- delafossite CuGaO2, Be incorporated on the Cu sublattice, 25% Be doping: WC calculated max. energy gap near E_F 0.786 eV, calculated ε(lowest unoccupied) − ε(highest occupied) 0.000 eV [experiment: undoped CuGaO2 (R-3m): band gap 2.55 eV (powder, optical absorption)]
- InAl3As2Sb2 (Cm), Ga substituting for In, 1 in 4: evGW@r2SCAN calculated max. energy gap near E_F 1.332 eV, calculated ε(lowest unoccupied) − ε(highest occupied) 1.332 eV
- GaAl3BAs5 (R3m, No. 160), Zn incorporated on the Ga sublattice, 1/4 substitution: DFT-HSE06 calculated max. energy gap near E_F 0.578 eV, calculated ε(lowest unoccupied) − ε(highest occupied) 0.000 eV
- ilmenite-type NiTiO3, Mn incorporated on the Ti sublattice, 7.14% Mn doping: HISS (remark: not the ground state) calculated max. energy gap near E_F 4.356 eV, calculated ε(lowest unoccupied) − ε(highest occupied) 4.356 eV, total spin magnetic moment of the cell 31 Bohr magnetons, maximum spin magnetic moment on a single atom 2.828 Bohr magnetons
- SnSiGe2 (P1, No. 1), neutral antisite Sn on the Si sublattice (site 4 of 4), 32-atom simulation cell: DFT-HSE06 calculated max. energy gap near E_F 0.651 eV, calculated ε(lowest unoccupied) − ε(highest occupied) 0.651 eV
- VTaO4 (C2/m, No. 12), neutral F interstitial defect, 36-atom simulation cell: DFT-HSE06 calculated max. energy gap near E_F 2.257 eV, calculated ε(lowest unoccupied) − ε(highest occupied) 2.257 eV, total spin magnetic moment of the cell 11 Bohr magnetons, maximum spin magnetic moment on a single atom 1.616 Bohr magnetons
- wurtzite GaAs: DD-r2SCANH calculated max. energy gap near E_F 1.408 eV, calculated ε(lowest unoccupied) − ε(highest occupied) 1.408 eV [experiment: GaAs (sphalerite, F-43m): band gap 1.42 eV (298 K)]
- YBiO2F2 (P-4m2, No. 115): DFT-PBEsol calculated max. energy gap near E_F 2.158 eV, calculated ε(lowest unoccupied) − ε(highest occupied) 2.158 eV
- PbBiO2F (P21/m), Sn substituting for Pb, 1 in 6: DFT-PBEsol calculated max. energy gap near E_F 1.861 eV, calculated ε(lowest unoccupied) − ε(highest occupied) 1.861 eV
- CsRbIn2O2 (Cm, No. 8), neutral In vacancy (site 2 of 2), 36-atom simulation cell: PBEsol+D3 calculated max. energy gap near E_F 0.616 eV, calculated ε(lowest unoccupied) − ε(highest occupied) 0.000 eV
- Y6ScInN8 (P2/m, No. 10): r2SCAN0 calculated max. energy gap near E_F 2.460 eV, calculated ε(lowest unoccupied) − ε(highest occupied) 2.460 eV
- CdIn2O4 (I41/amd): revPBE0 calculated max. energy gap near E_F 3.265 eV, calculated ε(lowest unoccupied) − ε(highest occupied) 3.265 eV